[PBE] cubic V4Ni4GaSi3 (P-43m), same cell size and shape as V4Ni4SnSi3: net magnetic moment = 0.2 μB per atom
[PBE] β-FeB (Pnma), under biaxial strain of -2.25% in the (001) plane: net magnetic moment = 0.6 μB per atom [experiment: unstrained FeB (FeB type, Pnma): saturation moment per atom = 0.56 μB (bulk magnetic measurements)]
[LDA] tetragonal MnFeP (P4/nmm): net magnetic moment = 0.0 μB per atom
[SCAN] Mn2FeCuSb2 (R3m): net magnetic moment = 1.6 μB per atom
[r2SCAN] Fe3AlC (Pm-3m), on the lattice of Ti3AlC: net magnetic moment = 1.6 μB per atom
[HSE06] trigonal LaCrTeO6 (P-31c): net magnetic moment = 0.3 μB per atom
[PBE] orthorhombic Li2MnSiO4 (Fmm2), +1% biaxial strain in (100), no Poisson relaxation: net magnetic moment = 0.0 μB per atom
[SCAN] pyrochlore Y2Mn2O7, under biaxial strain of -1.5% in the (001) plane: net magnetic moment = 0.5 μB per atom [experiment: unstrained Y2Mn2O7 (Fd-3m): saturation moment per atom = 0.4818 μB (powder, 5 K, magnetization versus field)]
[PBE+U] hexagonal GdNi2Al3 (P6/mmm): net magnetic moment = 0.4 μB per atom
[r2SCAN] tetragonal Pr2CuO4 (I4/mmm) (remark: 4f moments left out): net magnetic moment = 0.0 μB per atom
[PBE+D3(BJ)] trigonal ordered VS1.5Te0.5 (P3m1): net magnetic moment = 0.3 μB per atom
[HSEsol] rhombohedral PbFe2ZrO6 (R3): net magnetic moment = 0.0 μB per atom
[RPBE] CoVS2Br2, sheet, +0.75% biaxial strain in its plane: net magnetic moment = 0.4 μB per atom
[LDA] IrCo3 (Pm-3m): net magnetic moment = 0.6 μB per atom
[PBE] rhombohedral LaBiFe2O6 (R32), magnetic moments reversed on every other (0001) plane: net magnetic moment = 0.0 μB per atom
[PBEsol] fcc Co: net magnetic moment = 1.6 μB per atom [experiment: saturation moment per atom = 1.7 μB (fcc, approximate value)]
[PBE+U] orthorhombic Eu2Pd5Ge4 (Cmce): net magnetic moment = 1.3 μB per atom
[LDA] NiAs-type FeSe, under biaxial strain of -1.5% in the (0001) plane: net magnetic moment = 1.0 μB per atom
[PBEsol] rhombohedral CdMnTe2 (R3m) (remark: not the ground state): net magnetic moment = 1.3 μB per atom
[LDA] tetragonal Fe3Co2Mn (P4/mmm), same cell size and shape as Fe3Co2Pt: net magnetic moment = 2.4 μB per atom
[MS2] hexagonal MnGa2PbO6 (P-6m2): net magnetic moment = 0.4 μB per atom
[r2SCAN+D3(BJ)] rhombohedral Ba2NdSbO6 (R-3), -2.4% axial strain in the [0001] direction (remark: 4f moments left out): net magnetic moment = 0.0 μB per atom
[PBEsol] SrFeNO2 (P4/mmm): net magnetic moment = 0.4 μB per atom
[PBE] cubic CeB6 (Pm-3m), +1% [111] uniaxial strain, lateral dimensions fixed: net magnetic moment = 0.1 μB per atom
[HSE06] orthorhombic Hf2ZrVO8 (Cmmm), under biaxial strain of -1.2% in the (001) plane: net magnetic moment = 0.1 μB per atom
[PBE] Fe3Co2NiB2 (P21): net magnetic moment = 1.1 μB per atom
[PBE+U] triclinic CsMnW2O8 (P-1): net magnetic moment = 0.0 μB per atom
[LDA] orthorhombic VNbO4 (Cmmm): net magnetic moment = 0.3 μB per atom
[PBE] Fe2GaSb (P21), -2.4% biaxial strain in the (001) plane, other dimensions held: net magnetic moment = 0.6 μB per atom
[PBE] hexagonal BaZrNi10 (P6/mmm): net magnetic moment = 0.2 μB per atom
[LDA (VWN)] L10 MnGa (P4/mmm): net magnetic moment = 1.2 μB per atom
[TASK] NaMnAs (P4/nmm): net magnetic moment = 0.0 μB per atom